Compound	Symmetry	Case	lab value	Theory	Remark	Formation energy per atom [eV atom⁻¹]
nickel telluride (Ni2Te)	P6_3/mmc	-	-	MS0	-	0.0
HgMg2S3	P3m1	-	-	PET-OMat-S (machine-learned potential)	-	-1.0
barium cadmium fluoride (Ba2CdF6)	I4/mmm	-	-	DFT (PBEsol)	-	-3.2
mercury aluminum bromide (HgAlBr4)	P-1	-	-	r²SCAN+D3(BJ)	-	-1.2
Mg3ZnSe2Te2	R3m	-	-	r2SCAN meta-GGA	-	-1.1
Cu2 O4 Si1 Zn1	C2/m	-	-	MACE-MPA-0 (machine-learned potential)	-	-1.6
As1 Ga5 P2 Sb2	R3m	-	-	DFT (PBEsol)	-	-0.2
As3 B2 In2 P1	Fmm2	-	-	HSE06 hybrid DFT	doubtful: it includes the strain energy of another functional's geometry	0.1
GdScCu4 intermetallic	Pnnm	-	-	r2SCAN meta-GGA	doubtful: it includes the strain energy of another functional's geometry	-0.2
barium calcium mercury phosphide (BaCaHgP2)	P1	P1 order with 64% unlike pairs	-	DFT (PBEsol)	-	-0.8
SrLa2Al2Ge4	P1	P1 order	-	PET-MAD-S 1.6 (machine-learned potential)	-	-0.7
hafnium platinum sulfide (HfPtS4)	C2/m	-	-	rev-vdW-DF2	-	-1.0
Cu2 O2 Pb2 S2 Zn1	I4/mmm	-	-	r2SCAN meta-GGA	-	-0.8
Cl3 Ge1 Rb1	R-3	-	-	r2SCAN meta-GGA	-	-1.4
Ge12 Pb1 Sn3	P3m1	-	-	DFT (PBEsol)	-	0.1
Se2 Si1	Pa-3	-	Se2 Si1 (Ibam): formation enthalpy = -180 kJ/mol, or -0.61 eV/atom (298 K, thermochemical tables)	HSE06+D3(BJ)	doubtful: it includes the strain energy of another functional's geometry	-0.1
Ge1 O1 Ti3	Pm-3m	-	-	HSE06 hybrid DFT	doubtful: it includes the strain energy of another functional's geometry	-1.3
barium strontium indium arsenide (Ba2SrIn2As4)	C2/m	-	-	DFT (PBEsol)	-	-0.9
V9Mo4	R-3m	-	-	HSE06 hybrid DFT	doubtful: it includes the strain energy of another functional's geometry	0.0
zinc tin arsenide (Zn2SnAs3)	Cc	-	-	HSE06 hybrid DFT	doubtful: it includes the strain energy of another functional's geometry	-0.2
Ge2 Pd7 Si2	P3m1	-	-	vdW-DF-cx	doubtful: it includes the strain energy of another functional's geometry	-0.4
Ag3 C6 Co1 N6	P-31m	-	-	r2SCAN meta-GGA	-	0.3
Al1 Cd1 S2 Sc1 Te2	C2	-	-	PET-OMat-S (machine-learned potential)	-	-0.9
Mg1 S3 Te1 Zn3	P3m1	-	-	PET-MAD-S 1.6+D3(BJ) (machine-learned potential)	-	-1.0